Computed values

1. ZnS [P63mc], +1% axial strain in the [1-100] direction: r2SCAN+D3(BJ)-ATM average volume per atom 19.4 Å³/atom [expt.: unstrained ZnS (16-layer polytype, P63mc): volume 19.78 Å³/atom (diffraction)]
2. MgPb3SeTe3 [R3m]: GGA-PBEsol average volume per atom 38.6 Å³/atom